DFT results

HSE06+D3 predicts that C6F8O4 in P-1 (+1.5% uniaxial strain along [100]) has an average volume per atom of 13 Å3/atom.

SCAN+rVV10 predicts that Rh2ScLaTe2 in P-4m2, tetragonal has an average volume per atom of 23 Å3/atom.

r²SCAN gives TiNbCo6 in Fm-3m an average volume per atom of 11 Å3/atom.

Stillinger-Weber (force field) predicts that 2H-ZnSe has an average volume per atom of 23 Å3/atom. Experiment gives it a volume of 22.39 Å³/atom (diffraction).

r²SCAN predicts that Mg3PdAu5Zn3 in Imm2 (+1.5% uniaxial strain along [100]) has an average volume per atom of 16 Å3/atom.

GGA-PBEsol gives BeCdHgTe3 in P3m1 an average volume per atom of 30 Å3/atom.

r²SCAN gives Al2Cu2PtRu in Fmm2, orthorhombic an average volume per atom of 14 Å3/atom.

GGA-PBEsol gives BiCu2AgF8 in I-4, tetragonal (under uniaxial strain of -1.2% in the [110] direction) an average volume per atom of 13 Å3/atom.

r2SCAN+D3(BJ) predicts that C2Cl3N in P2_1/c, monoclinic (at 1.5 gigapascals) has an average volume per atom of 18 Å3/atom.

PET-OMAD-S (machine-learned potential) gives IrBaO2 in Cmcm, orthorhombic (+2% (010) biaxial strain) an average volume per atom of 17 Å3/atom.

r²SCAN predicts that TiZrO4 in Pmmm, orthorhombic (under uniaxial strain of +1.2% in the [010] direction) has an average volume per atom of 12 Å3/atom.

GGA-PBEsol predicts that SnNi3 in P6_3/mmc, hexagonal (at 8 gigapascals) has an average volume per atom of 12 Å3/atom. When SnNi3 (P63/mmc) at ambient pressure is measured, the volume is 12.89 Å³/atom (diffraction).